Simulation summary

formula; method; formation energy [eV per atom]; experiment
neighborite (NaMgF3); DFT-LDA; -3.46; formation enthalpy = -1716 kJ/mol (298 K)